Hf2TiVN4 (space group Cmmm), +2% biaxial strain in the (001) plane, other dimensions held
functional: MACE-MPA-0 (machine-learned potential)
total energy per atom referenced to zero strain: 14.68 meV atom⁻¹
mean biaxial stress (tension positive): 10.56 GPa

CdZnSe₂ (space group P4̄m2), (001) biaxial strain, ε = +2%
functional: PBEsol
hole effective mass mh* harmonically averaged over directions: 0.179 m_0
total energy per atom referenced to zero strain: 3.344 meV atom⁻¹
mean biaxial stress (tension positive): 1.099 GPa

half-Heusler ScNiSb (space group F-43m)
functional: r2SCAN
hole effective mass mh* harmonically averaged over directions: 0.310 m_0
shear modulus (VRH average): 73.23 GPa
Hill Young's modulus EH: 180.7 GPa
single-crystal elastic constant C11: 217.0 GPa
single-crystal elastic constant C12: 61.38 GPa

Ru₅Co (space group P6̄m2)
functional: PBEsol
average volume per atom: 12.9 Å^3/atom

Cu₂InAlO₄ (space group C2/m)
functional: r2SCAN
calculated band gap: 1.28 eV

PdAuAgPb (space group R-3m), at 5 GPa
functional: PBE
DOS within ~0.2 eV of EF: 0.325 states/eV per atom

GeHf₂N₄ (space group Pm)
functional: PBE
crystal density: 7.452 g/cm^3
mean NN distance: 1.954 Å
lattice parameter a: 8.365 Å
length of lattice vector b: 3.393 Å
lattice constant c: 8.484 Å
β angle of the conventional unit cell: 116.0 degrees

Ba₂ZrTiO₆ (space group P4/mmm), (110) biaxial strain, ε = +3%
functional: r2SCAN
calculated band gap: 2.35 eV
experimental value: unstrained Ba2ZrTiO6 (alloy, Pm-3m): band gap 3.3 eV (diffuse reflectance)